Ba3MnN3 (P63/m): calculated and measured properties

Lattice constant c
- calculated, DFT-r2SCAN: 5.504 Å
- experiment: 5.586 Å

Lattice constant a
- calculated, DFT-r2SCAN: 8.113 Å
- experiment: 8.05 Å